Computed values

With SevenNet-0 (machine-learned potential), we obtain for Na2Ga2SSe3 [C2] a lowest Γ-point phonon frequency excluding acoustic modes (imaginary reported as negative) of 46.29 cm^-1.
Calculations on Zn₂IrTi [F4̄3m, no. 216] with LDA yield a density of electronic states g(E) within roughly 0.2 eV on either side of the Fermi level of 0.764 states/eV per atom and a Fermi velocity averaged over the Fermi surface of 3.203 10⁵ m/s.
Calculations on AgAlO2 [P63/mmc] (+1.5% biaxial strain in the (11-20) plane) with GAM yield a lowest Γ-point phonon frequency excluding acoustic modes (imaginary reported as negative) of 53.06 cm^-1, a mean electronic dielectric constant ε∞ of 5.444 and an isotropically averaged refractive index n(λ → ∞) of 2.333.
Calculations on Tl₂Li₃Br₅ [C2/m, no. 12] (under biaxial strain of -0.5% in the (001) plane) with HSE06 yield a computed smallest direct gap of 4.240 eV.
Experiment gives unstrained PdTi2 (I4/mmm) a volume of 16.00 Å³/atom (diffraction). Calculations on MoSi2-type PdTi₂ [I4/mmm, no. 139] (under biaxial strain of +1.5% in the (110) plane) with vdW-DF3-opt2 yield an atomic volume of 16.0 Å^3/atom.
With HSE06, we obtain for Sc₂S [P4/nmm, no. 129] (remark: without LO-TO splitting) a maximum zone-center phonon frequency (no LO-TO splitting) of 351 cm^-1.
With TM, we obtain for Ca2Ga2O5 [Ima2] (remark: doubtful: the cell isn't fully relaxed) a formation energy from the elements of -2.49 eV per atom.
With MACE-MPA-0 (machine-learned potential), we obtain for AlInTe₂ [R3̄m, no. 166] an atomic volume of 29.1 Å^3/atom.
Calculations on Sr2SbSnAs [P21/m] with r2SCAN yield a hole conductivity effective mass (directional harmonic mean) of 1.818 mₑ.
Calculations on In₄ZnP₄Se [R3m, no. 160] with HSE06 yield an atomic volume of 25.3 Å^3/atom.
With PBEsol, we obtain for PtNa₂O₂ [P3̄m1, no. 164] (remark: without LO-TO splitting) a maximum zone-center phonon frequency (no LO-TO splitting) of 393 cm^-1.
Calculations on PtCu [Pmmn] with r2SCAN yield a K0 of 213 GPa.
Measurements on unstrained TiO2 (I41/amd) find an optical gap of 3.2 eV (the edge, not the first allowed direct transition, at room temperature, by optical absorption). With WC, we obtain for anatase titanium dioxide (-0.8% axial strain in the [001] direction) a computed VBM–CBM gap of 2.07 eV.
Calculations on Be₂LiNaSb₂ [P3̄m1, no. 164] (+2.4% axial strain in the [112̄0] direction) with PBEsol yield a lattice parameter a of 4.138 Å, a c-axis length of 7.839 Å, a ρ_calc of 4.107 g/cm³, an average nearest-neighbor distance ⟨dNN⟩ of 2.629 Å, a minimum first-shell coordination distance d_min of Be of 2.478 Å and a longest Be bond length in the first coordination shell of 2.768 Å.
With SCAN, we obtain for GaAl2N2Sb [P21] (remark: doubtful: it includes the strain energy of another functional's geometry) a formation energy from the elements of -0.60 eV per atom.
Calculations on Al₃ZnTi₃Si₂ [P6̄2m, no. 189] with r2SCAN (remark: doubtful) yield a ρ(300 K) of 125.5 μΩ-cm.
Calculations on Co2Ir2Ni [Cm] with r2SCAN yield an atomic volume of 12.4 Å^3/atom.
Calculations on IrLaPoO₆ [P312, no. 149] with r2SCAN yield a lowest Γ-point phonon frequency excluding acoustic modes (imaginary reported as negative) of 80.33 cm^-1.
With HSE06, we obtain for Hf2SiO [P63/mmc] (+0.5% biaxial strain in the (0001) plane) an atomic volume of 14.6 Å^3/atom.
Calculations on PtRh₂Cu₃ [P3m1, no. 156] with MS2 yield a formation energy from the elements of 0.04 eV per atom.
With EAM (force field), we obtain for Al₃CoTi₂ [R3̄m, no. 166] (under 8 GPa) (remark: doubtful: it relaxed to a cell whose proportions differ from the given one's by over 8%) a lowest Γ-point phonon frequency excluding acoustic modes (imaginary reported as negative) of 17.74 cm^-1.
Calculations on InMn₂CuS₄ [I4̄2m, no. 121] (at the lattice parameters of CuMn₂InSe₄) with HSE06 yield a lowest Γ-point phonon frequency excluding acoustic modes (imaginary reported as negative) of 41.87 cm^-1.
Calculations on Sc2CuSi2 [P4/mbm] (on the lattice of Sc2AgSi2) with PBEsol yield a ρ(300 K) of 39.8 μΩ-cm.
Calculations on MgCd4Te5 [R3m] with SG4 yield an effective mass of electrons of 0.08 mₑ.
Calculations on AlCuScLi [F4̄3m, no. 216] with PBEsol yield a Poisson's ratio (Voigt–Reuss–Hill average) of 0.188, a longitudinal wave speed cL in a polycrystal of 6.641 km s⁻¹, a shear sound speed (polycrystalline) of 4.118 km s⁻¹ and a θD from elastic constants of 551.0 K.
Measurements on unstrained NiFe (P4/mmm) find a volume of 11.49 Å³/atom (diffraction). With LDA, we obtain for L10 NiFe [P4/mmm] (+0.5% biaxial strain in the (110) plane) an atomic volume of 10.5 Å^3/atom.
With r2SCAN, we obtain for BiSnAg₄ [P4/mmm, no. 123] (remark: without LO-TO splitting) a maximum zone-center phonon frequency (no LO-TO splitting) of 137 cm^-1.
With r2SCAN, we obtain for PdAl2 [Fm-3m] a lattice parameter a of 5.897 Å, a ρ_calc of 5.194 g/cm³, an average nearest-neighbor distance ⟨dNN⟩ of 2.554 Å and an average bond length from Pd to its 8 closest atoms of 2.554 Å.
Calculations on B19 TiPd [Pmma] (-1.2% biaxial strain in the (100) plane) with PBEsol yield a density of electronic states g(E) within roughly 0.2 eV on either side of the Fermi level of 1.156 states/eV per atom, a Fermi velocity averaged over the Fermi surface of 3.121 10⁵ m/s, a strain energy of 3.459 meV per atom and a ⟨σ∥⟩ (tension positive) of -2.937 GPa.
With PBEsol+DMFT, we obtain for TaTiBa₂O₆ [P4/mmm, no. 123] (at the lattice parameters of Ba₂ZrTaO₆) a largest persistent d-electron local moment in the paramagnet of 0.636 Bohr magnetons, an instantaneous d-shell moment (maximum over sites) of 1.329 Bohr magnetons and a quasi-particle mass in units of the bare band mass of 2.237.
Calculations on MoRbTeO₆ [P312, no. 149] (+1% [0001] uniaxial strain, lateral dimensions fixed) with LDA yield a density of electronic states g(E) within roughly 0.2 eV on either side of the Fermi level of 0.215 states/eV per atom.
Measurements on TaP2 (NbAs2 type, C2/m) find a density of 8.41 g/cm³. Calculations on tantalum diphosphide [P6/mmm, no. 191] with PBEsol yield a ρ_calc of 9.412 g/cm³, an average nearest-neighbor distance ⟨dNN⟩ of 2.527 Å, a lattice parameter a of 4.145 Å, a c-axis length of 2.879 Å and a mean distance between the phosphorus site and the 3 closest atoms of 2.393 Å.